| Formula | Symmetry | System | Theory | Result | measured |
|---|---|---|---|---|---|
| MgSnSi₂O₇ | C2 | +3.38% shear, axes [001] and [010] | GGA-PBE | mean nearest-neighbour (NN) spacing 1.714 Å; min. O–1NN distance 1.620 Å; first-shell O bond distance (max.) 1.660 Å | - |
| SrZrO3 | R3m | - | MACE-MPA-0 (machine-learned potential) | formation energy from the elements -3.36 eV/atom | SrZrO3 (Pnma): formation enthalpy -1767.3 kJ/mol (298 K) |
| LaFeSi (lanthanum iron silicide) | P4/nmm | -1.5% strain applied along the [001] axis | GGA-PBEsol | cell length a 4.055 Å; length of lattice vector c 6.916 Å; crystal density 6.508 g/cc; mean nearest-neighbour (NN) spacing 2.530 Å; min. La–1NN distance 2.976 Å; first-shell La bond distance (max.) 3.278 Å | unstrained LaFeSi (Cu2Sb type, P4/nmm): a = 4.052, c = 7.179 Å |
| cubic perovskite strontium titanate | - | ε_biax = -1% in the (110) plane | PET-OMat-S (machine-learned potential) | atomic volume 12.1 Å³/atom | unstrained SrTiO3 (Pm-3m): volume 11.91 Å³/atom (diffraction) |
| As₄Se₃S₃ | - | 2D slab | GGA-PBEsol | cell length a 4.142 Å; cell length b 11.70 Å; mean nearest-neighbour (NN) spacing 2.317 Å; thickness d from the bottommost to the topmost atom 2.816 Å | - |
| trigonal lithium niobate | - | - | SevenNet-0 (machine-learned potential) | formation energy from the elements -2.51 eV/atom | formation enthalpy -1338 kJ/mol |
| HfSnO₄ (hafnium tin oxide) | P2₁/m | - | GGA-PBEsol | formation energy from the elements -2.65 eV/atom | - |
| Zn₁₀SSe₈Te | Cm | ε_biax = -1% in the (001) plane | PBE+D3(BJ) | ΔE vs. the undeformed cell 1.470 meV atom⁻¹; average in-plane stress (tensile positive) -1.045 GPa | - |